First-principles data

At the HSE12s level, GaRu3 (space group Fm-3m) (remark: without LO-TO splitting) shows an ω_max(Γ) of 214 cm-1. As measured, ScRu (Pm-3m) has a volume of 16.43 Å³/atom (diffraction). According to OFR2, B2 ScRu (space group Pm-3m) has a V/N of 16.1 Å³ per atom.